formula & space group & case & functional & result & experimental value \\
\hline
CdCa$_{2}$As$_{2}$ & Cmc2$_{1}$ & - & DFT (r2SCAN) & atomic volume 25.5 Å³/atom & volume 25.44 Å³/atom (296 K, diffraction) \\
Bi$_{3}$GaAl$_{2}$Rb$_{3}$H$_{3}$ & R3 & uniaxial strain ε = +3% along [1$\bar{1}$00] & DSH & calculated E$_{gap}$ 0.85 eV & - \\